Formula  Space group  measured  Functional  Remark  ω<sub>max</sub>(Γ) [cm-1]
monoclinic ZrSnO<sub>4</sub>  P2/c, monoclinic  -  r²SCANh  without LO-TO splitting  765
orthorhombic Cu<sub>2</sub>GeTeS<sub>2</sub>  Imm2, orthorhombic  -  r2SCAN  without LO-TO splitting  369
monoclinic Ba<sub>2</sub>ZnO<sub>3</sub>  C2/c, monoclinic  -  HSE06  without LO-TO splitting  611
BaY2(SeO3)4  P-1  -  r²SCANh  without LO-TO splitting  897
gallium(III) arsenide (GaAs)  -  highest zone-centre phonon = 269 cm⁻¹ (far-infrared ellipsometry)  HSEsol  without LO-TO splitting  275
wolframite indium orthotantalate  -  highest zone-centre phonon = 829 cm⁻¹ (powder, Raman scattering)  r²SCANh  without LO-TO splitting  835
monoclinic indium orthovanadate  C2/m, monoclinic  InVO4 (Cmcm): highest zone-centre phonon = 918 cm⁻¹ (Raman)  HSE06  without LO-TO splitting  1005
cubic dimagnesium silicate (Mg<sub>2</sub>SiO<sub>4</sub>)  Fd-3m, cubic  highest zone-centre phonon = 834 cm⁻¹ (Raman)  r²SCAN+U  without LO-TO splitting  833
jeppeite (potassium hexatitanate)  C2/m, monoclinic  -  r²SCANh  without LO-TO splitting  938
scheelite-type yttrium chromate(V)  -  YCrO4 (I41/amd): highest zone-centre phonon = 863.1 cm⁻¹ (powder, Raman)  r²SCAN+U  without LO-TO splitting  832
trigonal BiGaTeO<sub>6</sub>  P-31c, trigonal  -  r2SCAN  without LO-TO splitting  721
orthorhombic rubidium metatitanate (Rb<sub>2</sub>TiO<sub>3</sub>)  Cmce, orthorhombic  -  HSE06  without LO-TO splitting  868